Crystal & Symmetry & Case & Method & Remark & Result & experimental value \\
\hline
Al2 Ga1 In1 Sb4 & #38 & - & PET-MAD-S 1.6 (machine-learned potential) & - & lowest optical phonon frequency at Γ (imaginary shown as negative) 33.24 1/cm & - \\
HfPtSe$_2$Te$_2$ & - & two-dimensional crystal & HSE06@PBE & doubtful & IP 5.0 eV & - \\
Zr$_2$Ni$_2$ZnGe & Amm2 & - & DFT-PBE & - & electronic density of states near the Fermi level (within about 0.4 eV) 0.979 states/eV per atom; spin polarisation in the vicinity of the Fermi level 8.31 %; maximum site-projected spin moment 0.327 μB & - \\
MgGeN2 & R3m & - & PET-OMAD-S (machine-learned potential) & - & C44 49.65 GPa & - \\
ScInGa2O6 & R3 & +2.4% biaxial strain in the (0001) plane, other dimensions held & SevenNet-l3i5 (machine-learned potential) & - & strain energy per atom 17.42 meV per atom; mean in-plane normal stress in the tension-positive convention 9.749 GPa & - \\
In3V3N8 & Pm & +1.2% biaxial strain in the (001) plane & PET-OMAD-S (machine-learned potential) & - & strain energy per atom 1.817 meV per atom; mean in-plane normal stress in the tension-positive convention 1.601 GPa & - \\
Fe3NiB4 & Pm & +1.6% biaxial strain in the (010) plane & DFT-PBE & - & length of lattice vector a 4.057 Å; b-axis lattice constant 2.914 Å; c 5.501 Å; density 6.880 g cm⁻³; mean NN distance 1.960 Å; min. Fe–1NN distance 2.118 Å & - \\
CoNiGeSi & Pmn2$_1$ & - & DFT-PBEsol & - & electronic density of states near the Fermi level (within about 0.2 eV) 0.344 states/eV per atom & - \\
S1 Se1 Te6 Ti4 & - & two-dimensional structure & r2SCAN+D3(BJ) & doubtful & work function φ 5.0 eV & - \\
LaZrNO$_2$ & Pmma & - & DFT-r2SCAN & - & electron band mass 0.55 m₀ & - \\
InB7N8 & Amm2 & at 4 GPa & DFT-PBE & - & calculated minimum direct energy gap 1.028 eV & - \\
willemite-II Si3N4 & I-43d & - & HSE06@PBE & - & calculated band gap 5.5 eV & Si3N4 (cubic spinel, Fd-3m): band gap = 4.8 eV (powder, soft X-ray absorption and emission spectroscopy) \\